{"formula": "Rb3K2LiP2", "sg": "R-3m, rhombohedral", "xc": "TASK", "remark": "doubtful", "m_h* (harmonic average over directions) [m₀]": 2.411}
{"formula": "HfTi3Se8", "sg": "C2/m, monoclinic", "case": "(001) biaxial strain, ε = +0.75%", "xc": "r2SCAN meta-GGA", "atomic volume [Å^3/atom]": 22.9}
{"formula": "Rb2PbI4", "sg": "C2/m, monoclinic", "xc": "PET-OMat-S (machine-learned potential)", "remark": "without LO-TO splitting", "highest-frequency Γ mode without LO–TO splitting [cm⁻¹]": 91}
{"formula": "CsNiO2", "sg": "Cmcm", "case": "spins alternating (110) planes", "xc": "DFT (PBEsol)", "magnetization M [μ_B/atom]": 0.00}
{"formula": "HgCu5", "sg": "P-62m, hexagonal", "xc": "HSE06 hybrid DFT", "remark": "doubtful: it includes the strain energy of another functional's geometry", "ΔH_f [eV atom⁻¹]": 0.05}
{"formula": "LiLuTe2", "sg": "R-3m, rhombohedral", "xc": "PET-OMAD-S+D3(BJ) (machine-learned potential)", "lowest optical phonon frequency at Γ (imaginary shown as negative) [cm⁻¹]": 92.73}
{"formula": "Si7C", "sg": "Pm, monoclinic", "case": "+3% biaxial (100) strain at constant perpendicular cell length", "xc": "rSCAN", "density of states N(E) averaged over approximately E_F ± 0.2 eV [states/eV per atom]": 0.048}
{"formula": "TaNb3Ni2Si4", "sg": "Cm, monoclinic", "xc": "DFT (PBEsol)", "density of states N(E) averaged over approximately E_F ± 0.2 eV [states/eV per atom]": 0.270}
{"formula": "SrB2S4", "sg": "Cccm, orthorhombic", "xc": "HSE06 hybrid DFT", "atomic volume [Å^3/atom]": 19.6, "lab value": "SrB2S4 (R-3): volume 21.93 Å³/atom (diffraction)"}
{"formula": "AgCo2Sn4", "sg": "R-3m, rhombohedral", "xc": "HSE06 hybrid DFT", "remark": "doubtful: it includes the strain energy of another functional's geometry", "ΔH_f [eV atom⁻¹]": 0.14}
{"formula": "Ni7Au2", "sg": "P-62m, hexagonal", "xc": "HSE06 hybrid DFT", "density of states N(E) averaged over approximately E_F ± 0.2 eV [states/eV per atom]": 0.344, "spin polarization near the Fermi level [%]": -29.64, "largest on-site spin moment [μ_B]": 1.007}
{"formula": "NbWGe2Si2", "sg": "C2/m, monoclinic", "case": "10 GPa", "xc": "r2SCAN meta-GGA", "density of states N(E) averaged over approximately E_F ± 0.2 eV [states/eV per atom]": 0.232}